First-principles data

Mo4W2Nb in C2/m by SOGGA → computed E_gap 0.00 eV
AlCoMnTa in F-43m, biaxially strained by +2.4% in the (110) plane, cell otherwise fixed by PBEsol → elastic strain energy 22.93 meV atom⁻¹, mean biaxial stress (tension positive) 11.48 GPa
MoBr4 in C2/m, ε_[001] = +1.6%, uniaxial by optPBE-vdW → net magnetization 0.19 μB/atom
Bi2ZnBa2 in Cmc21 by PBEsol → volume 36.9 Å3/atom [expt.: Bi2ZnBa2 (Ibam): volume 36.96 Å³/atom (200 K, diffraction)]
SnGeGa4Se8 in R3m by MACE-MPA-0 (machine-learned potential) → formation energy -0.36 eV/atom
Cr4WTa5 in P4/mmm, under an applied pressure of 3 GPa by HSE06 → volume 14.8 Å3/atom
GaFeMn2 in P4/mmm by PBEsol → volumetric mass density 8.430 g/cm³, nearest-neighbor distance averaged over all atoms 2.485 angstrom, unit cell dimension a 3.815 angstrom, c-axis lattice parameter 3.187 angstrom, ⟨d⟩ from the Ga site to its 12 NNs 2.556 angstrom
Sr4Cu4AsPBi2 in P-6m2 by PBEsol → volume 24.0 Å3/atom
Li2HgSiSSe3 in P1, P1 order with 67% unlike pairs by PBE0 (remark: doubtful: it includes the strain energy of another functional's geometry) → energy difference ΔE with respect to the Cm arrangement having 67% dissimilar-atom pairs -5.633 meV atom⁻¹
TlBa2SbO6 in Fm-3m, -1.5% biaxial strain parallel to (001) by r2SCANh → computed minimum direct band gap 1.233 eV
TiFe3Tl2 in P4/mmm by PBEsol → formation energy 0.26 eV/atom
Al5PtCo2Cu2 in C2/m by PBEsol → density of states within about 0.2 eV of the Fermi energy 0.362 states/eV per atom